First-principles data

AlGaIn2N4 (space group #156), P3m1 order with 10% unlike pairs | DFT-PBE (remark: doubtful: it includes the strain energy of another functional's geometry) | formation energy from the elements: -0.28 eV per atom
GaNi2Ru (space group #225), at 12 GPa | DFT-PBEsol | total magnetic moment per atom: 0.26 μB/atom
Al3ScO6 (space group #8), +3.6% biaxial strain in the (100) plane | CHGNet 0.3.0 (machine-learned potential) | volume: 10.9 Å3/atom
stishovite (silicon dioxide) | DFT-r2SCAN (remark: doubtful: it includes the strain energy of another functional's geometry) | E − E(P41212): 126.0 meV/atom
ReTlS4 (space group #141) | DFT-PBEsol | electron effective mass m*: 0.71 m_e
SnGe3O8 (space group #3), -1% uniaxial strain along [001] | rigid-ion Morse (force field) | volume: 9.9 Å3/atom
GaInS2, nanosheet, +1% biaxial strain in its plane | DFT-PBE (remark: without LO-TO splitting) | highest-frequency Γ mode without LO–TO splitting: 313 cm^-1
Sn2ZrHfS8 (space group #12), +0.5% uniaxial strain along [010] | HSE06@PBE | calculated band gap: 1.17 eV
ZnAgZrC2 (space group #119), -0.8% biaxial strain in the (001) plane | DFT-PBEsol | DOS near E_F (about ±0.2 eV): 0.419 states/eV per atom | E_strain: 1.528 meV/atom | average in-plane stress (tensile positive): -1.687 GPa
ZnMg3Ge2O8 (space group #166) | AM05 | electron effective mass m*: 0.28 m_e
Ta2C (ditantalum carbide) (space group #60), on the lattice of Mo2C | DFT-PBE | DOS near E_F (about ±0.4 eV): 0.330 states/eV per atom
ZrHf2S2Se4, nanosheet | DFT (LDA) (remark: doubtful) | electron effective mass m*: 0.40 m_e
ZnCuSrGe2 (space group #119), -0.75% biaxial strain in the (001) plane | PET-MAD-S 1.6 (machine-learned potential) | volume: 18.9 Å3/atom
Cu2NiNb (space group #216) | PET-OMat-S (machine-learned potential) | formation energy from the elements: 0.02 eV per atom
CdRbSb (space group #129), +2.4% biaxial strain in the (001) plane | DFT (LDA) | volume: 32.5 Å3/atom
TiCsBr3 (space group #194) | DFT-PBE | lattice parameter a: 7.979 Å | lattice parameter c: 6.022 Å | density: 4.206 g cm⁻³ | mean NN distance: 2.914 Å | minimum first-shell coordination distance d_min of Cs: 3.843 Å | longest Cs–neighbour distance in the first coordination sphere: 3.990 Å; vs experimental value: a = 7.656, c = 6.357 Å (diffraction)